{"formula": "CSiO4", "sg": "Imm2", "case": "at 7.5 GPa", "xc": "mBJ", "remark": "doubtful", "directional harmonic mean hole mass ⟨1/m_h*⟩⁻¹ [m_0]": 1.849}
{"formula": "ZnSnTe2", "sg": "R3m, no. 160", "xc": "rev-vdW-DF2", "directional harmonic mean hole mass ⟨1/m_h*⟩⁻¹ [m_0]": 0.284}
{"formula": "Ga4AlSb5", "sg": "I-4", "xc": "DFT (PBEsol)", "directional harmonic mean hole mass ⟨1/m_h*⟩⁻¹ [m_0]": 0.050}
{"formula": "In2Zn3O6", "sg": "R3m, no. 160", "xc": "DFT (PBE)", "directional harmonic mean hole mass ⟨1/m_h*⟩⁻¹ [m_0]": 0.862}
{"formula": "InBN2", "sg": "P3m1, no. 156", "case": "on the lattice of GaBN2", "xc": "DFT (PBEsol)", "directional harmonic mean hole mass ⟨1/m_h*⟩⁻¹ [m_0]": 0.643}
{"formula": "Ge5Si11", "sg": "Pm", "xc": "DFT (PBE)", "directional harmonic mean hole mass ⟨1/m_h*⟩⁻¹ [m_0]": 0.161}
{"formula": "LaNbO4", "sg": "I41/a", "xc": "DFT (PBEsol)", "remark": "doubtful", "directional harmonic mean hole mass ⟨1/m_h*⟩⁻¹ [m_0]": 2.152}
{"formula": "TiBaSe2H2", "sg": "Pmm2, no. 25", "xc": "DFT (PBEsol)", "directional harmonic mean hole mass ⟨1/m_h*⟩⁻¹ [m_0]": 0.343}
{"formula": "Ba3ZrTi2O9", "sg": "Pmm2", "case": "+2.4% biaxial strain in the (001) plane", "xc": "DFT (PBE)", "remark": "doubtful", "directional harmonic mean hole mass ⟨1/m_h*⟩⁻¹ [m_0]": 1.347}
{"formula": "Tl2TeCl6", "sg": "Fm-3m, no. 225", "case": "+2% uniaxial strain along [001], other dimensions held", "xc": "DFT (PBEsol)", "directional harmonic mean hole mass ⟨1/m_h*⟩⁻¹ [m_0]": 3.767}
{"formula": "SnTi2Ba3O9", "sg": "Cmmm, no. 65", "xc": "DFT (PBE)", "remark": "doubtful", "directional harmonic mean hole mass ⟨1/m_h*⟩⁻¹ [m_0]": 1.268}
{"formula": "hexagonal boron nitride", "case": "-4.5% biaxial strain in the (0001) plane", "xc": "DFT-LDA", "remark": "doubtful", "directional harmonic mean hole mass ⟨1/m_h*⟩⁻¹ [m_0]": 0.879}
{"formula": "Ga2SeS", "sg": "P-6m2, no. 187", "case": "-2.4% biaxial strain in the (0001) plane", "xc": "GLLB-SC", "directional harmonic mean hole mass ⟨1/m_h*⟩⁻¹ [m_0]": 0.474}
{"formula": "WCa2TeO8", "sg": "I-4, no. 82", "case": "-3% biaxial strain in the (100) plane", "xc": "r2SCAN meta-GGA", "remark": "doubtful", "directional harmonic mean hole mass ⟨1/m_h*⟩⁻¹ [m_0]": 3.651}
{"formula": "NbTaLi2O6", "sg": "R3, no. 146", "case": "-2.25% biaxial strain in the (11-20) plane", "xc": "LAK", "remark": "doubtful", "directional harmonic mean hole mass ⟨1/m_h*⟩⁻¹ [m_0]": 2.041}
{"formula": "Ge2ZrTiO6", "sg": "P4/mmm", "xc": "mBJ", "remark": "doubtful", "directional harmonic mean hole mass ⟨1/m_h*⟩⁻¹ [m_0]": 1.764}
{"formula": "β-Mg3As2", "sg": "P-3m1", "case": "-1% biaxial strain in the (10-10) plane", "xc": "PBE+D3(BJ)", "directional harmonic mean hole mass ⟨1/m_h*⟩⁻¹ [m_0]": 0.156, "E_strained − E_unstrained [meV atom⁻¹]": 1.965, "mean biaxial stress (tension positive) [GPa]": -0.967}
{"formula": "SnSiO4", "sg": "P6_3mc, no. 186", "xc": "DFT (PBEsol)", "remark": "doubtful", "directional harmonic mean hole mass ⟨1/m_h*⟩⁻¹ [m_0]": 2.757}
{"formula": "fluorite MgF2", "sg": "Fm-3m", "xc": "rev-vdW-DF2", "directional harmonic mean hole mass ⟨1/m_h*⟩⁻¹ [m_0]": 2.010}
{"formula": "MoWSeTe2S", "sg": "P3m1, no. 156", "case": "+0.5% biaxial strain in the (0001) plane", "xc": "rev-vdW-DF2", "directional harmonic mean hole mass ⟨1/m_h*⟩⁻¹ [m_0]": 1.029, "E_strained − E_unstrained [meV atom⁻¹]": 0.595, "mean biaxial stress (tension positive) [GPa]": 0.955}
{"formula": "barium nickel vanadate", "sg": "R-3, no. 148", "xc": "PW91", "directional harmonic mean hole mass ⟨1/m_h*⟩⁻¹ [m_0]": 3.972, "highest spin moment of any atom [Bohr magnetons]": 1.383, "experiment": "ordered moment = 1.55 μB (for Ni, at 8 K, by neutron diffraction, on a powder)"}
{"formula": "Zn4SSeTe2", "sg": "P3m1, no. 156", "xc": "mBJ", "directional harmonic mean hole mass ⟨1/m_h*⟩⁻¹ [m_0]": 0.403}
{"formula": "Zr3Ge3N8", "sg": "R3", "xc": "DFT (PBEsol)", "remark": "doubtful", "directional harmonic mean hole mass ⟨1/m_h*⟩⁻¹ [m_0]": 1.874}
{"formula": "NaCuS", "sg": "P4/nmm", "case": "+1% biaxial strain in the (001) plane", "xc": "DFT (PBEsol)", "directional harmonic mean hole mass ⟨1/m_h*⟩⁻¹ [m_0]": 0.269, "E_strained − E_unstrained [meV atom⁻¹]": 0.905, "mean biaxial stress (tension positive) [GPa]": 0.949}
{"formula": "FeSi-type ruthenium monosilicide", "sg": "P2_13, no. 198", "xc": "DFT (PBEsol)", "remark": "doubtful: the gap is so narrow that the bands may be inverted", "directional harmonic mean hole mass ⟨1/m_h*⟩⁻¹ [m_0]": 1.442}
{"formula": "Sb4S3Te3", "case": "sheet", "xc": "DFT (PBE)", "remark": "doubtful", "directional harmonic mean hole mass ⟨1/m_h*⟩⁻¹ [m_0]": 0.417}
{"formula": "SnSi2Ge3", "sg": "I-4m2, no. 119", "xc": "AM05", "remark": "doubtful: the gap is so narrow that the bands may be inverted", "directional harmonic mean hole mass ⟨1/m_h*⟩⁻¹ [m_0]": 0.070}
{"formula": "Zr3HfO8", "sg": "P-4m2, no. 115", "case": "+1.6% biaxial strain in the (001) plane", "xc": "PW91", "remark": "doubtful", "directional harmonic mean hole mass ⟨1/m_h*⟩⁻¹ [m_0]": 1.415}
{"formula": "cotunnite-type barium difluoride", "xc": "DFT (PBE)", "directional harmonic mean hole mass ⟨1/m_h*⟩⁻¹ [m_0]": 2.590}
{"formula": "Sn2ZrS6", "case": "sheet", "xc": "r2SCAN+rVV10", "directional harmonic mean hole mass ⟨1/m_h*⟩⁻¹ [m_0]": 0.394}
{"formula": "AlGaP2", "sg": "R3m, no. 160", "case": "at 1.5 GPa", "xc": "revPBE+D3(BJ)", "directional harmonic mean hole mass ⟨1/m_h*⟩⁻¹ [m_0]": 0.282}
{"formula": "HfTi3O8", "sg": "Cm", "case": "-1.2% biaxial strain in the (001) plane", "xc": "WC", "directional harmonic mean hole mass ⟨1/m_h*⟩⁻¹ [m_0]": 2.961}